Simulation summary

## BeO (F-43m), -1.6% equibiaxial strain in (111)
PBE results
remark: without LO-TO splitting
maximum zone-center phonon frequency (no LO-TO splitting): 736 cm^-1
experiment: unstrained BeO (bromellite, P63mc): highest zone-centre phonon = 1097 cm⁻¹ (Raman)

## hexagonal-diamond Ge (P6₃/mmc)
PBE results
remark: doubtful
C44: 36.21 GPa
ν_VRH: 0.208
empirical Vickers hardness estimate: 6.463 GPa
polycrystalline longitudinal sound velocity: 4.793 km s⁻¹
polycrystalline transverse sound velocity: 2.911 km s⁻¹
Debye temperature from elastic constants: 332.5 K
experiment: Ge (Fd-3m): Poisson's ratio = 0.28, transverse speed of sound = 3.1 km/s (293 K); Ge (cubic, Fd-3m): longitudinal speed of sound = 5.295 km/s (0 K); Ge (diamond, Fd-3m): Knoop hardness = 780 kgf/mm² (300 K), Debye temperature = 374 K (300 K)

## NbZr₂N₃ (Cmmm)
PBE results
remark: doubtful
total-energy difference E − E(ordered I4/mmm): 4.952 meV/atom

## ordered Mg₀.₅Zn₀.₅O (R-3m), -1.5% [0001] uniaxial strain
PET-OMat-S+D3(BJ) (machine-learned potential) results
strain-induced change in total energy: 1.827 meV/atom
applied uniaxial stress (σ > 0 for tension): -3.968 GPa

## WCuBa₂O₆ (Fm-3m)
PBEsol results
crystal density: 7.808 g cm⁻³
nearest-neighbor distance averaged over all atoms: 2.133 Å
unit-cell parameter a: 8.071 Å
mean bond length between the Cu site and its 6 nearest neighbours: 2.105 Å

## AlTiLaScO₆ (R3)
LDA results
crystal density: 5.346 g cm⁻³
nearest-neighbor distance averaged over all atoms: 1.972 Å
unit-cell parameter a: 5.249 Å
c: 13.85 Å
mean bond length between the Ti site and its 6 nearest neighbours: 2.051 Å

## ordered Mg₀.₄Cd₀.₂Zn₀.₄O (R3m), uniaxial strain ∥ [0001]: +3%, transverse dimensions constant
r²SCAN results
nearest-neighbor distance averaged over all atoms: 2.008 Å
shortest O–X distance (X in the first shell): 1.972 Å
maximum first-shell bond length around oxygen: 2.249 Å

## ZnMg₅S₆ (P4/mmm)
PBEsol results
cell volume per atom: 17.1 A^3/atom

## Pt₂MoSi₃ (Pmc2₁)
LDA results
unit-cell parameter a: 3.480 Å
b-axis length: 9.108 Å
c: 5.448 Å
crystal density: 10.97 g cm⁻³
nearest-neighbor distance averaged over all atoms: 2.426 Å
experiment: a = 3.484, b = 9.151, c = 5.482 Å (293 K, diffraction, on the paper's own axes)

## ordered CsSnBr₁.₅I₁.₅ (Pmmm)
HSE06 results
computed band-gap energy: 0.95 eV
experiment: CsSnBr1.5I1.5 (alloy, Pm-3m): band gap = 1.56 eV (diffuse reflectance)

## YSc2N3 (C2/c)
PET-OMat-S (machine-learned potential) results
cell volume per atom: 12.6 A^3/atom

## AlGa₂As₃ (P3m1), +1.2% equibiaxial strain in (0001)
PET-MAD-S 1.6 (machine-learned potential) results
strain-induced change in total energy: 3.253 meV/atom
direction-averaged in-plane stress σip (positive for tension): 1.826 GPa

## Fe3RuPtNi (P3m1)
PBE results
remark: not the ground state; doubtful: it includes the strain energy of another functional's geometry
E_f: 0.13 eV per atom

## ZnGe₂Sn₃O₆ (P4mm)
LDA results
hole eff. mass (directional harmonic avg.): 0.900 m_0

## Pt₅Y (P6/mmm)
r²SCAN results
remark: doubtful: it includes the strain energy of another functional's geometry
E_f: -0.73 eV per atom

## NbYBe₂Si₂ (P-3m1), (0001) plane strained biaxially by +2%, remaining dimensions unchanged
PBEsol results
electronic DOS in a window of about ±0.2 eV centered on the Fermi energy: 0.221 states/eV per atom
strain-induced change in total energy: 11.82 meV/atom
direction-averaged in-plane stress σip (positive for tension): 6.405 GPa

## Be (P6₃/mmc), pressure: 8 GPa
r2SCAN+rVV10 results
ρλ product along [001]: 25.07 10⁻¹⁶ Ω m²

## BiSnCuAu (P3m1), +2% equibiaxial strain in (11-20)
PBE results
cell volume per atom: 23.3 A^3/atom

## 312 MAX phase Ti₃C₂Ge
LDA results
electronic DOS in a window of about ±0.4 eV centered on the Fermi energy: 0.296 states/eV per atom

## alpha-quartz SiO₂
PBE results
minimum optical phonon frequency ω_min at the Γ point (imaginary modes negative): 113.1 cm^-1
average high-frequency dielectric constant: 2.435
n_avg (long-wavelength limit, mean over directions): 1.560
ne − no: 0.009
experiment: electronic permittivity = 2.4 (α-quartz), refractive index = 1.5442 (quartz, at 589 nm, 293 K), size of the birefringence = 0.009 (quartz, amethyst quartz)

## Cd2SSe (R3m)
vdW-DF2 results
remark: doubtful: the gap is so narrow that the bands may be inverted
conduction-band effective mass: 0.05 m_0

## ordered ZnSe₀.₅Te₀.₅ (P3m1), +2% [0001] uniaxial strain
LDA results
minimum optical phonon frequency ω_min at the Γ point (imaginary modes negative): 45.77 cm^-1

## cubic SbRb₃
LDA results
computed band-gap energy: 0.29 eV
experiment: band gap = 1.0 eV (β)

## Au₄PO₄I (C2/m)
PBEsol results
remark: doubtful
nearest-neighbor distance averaged over all atoms: 2.184 Å
b-axis length: 3.571 Å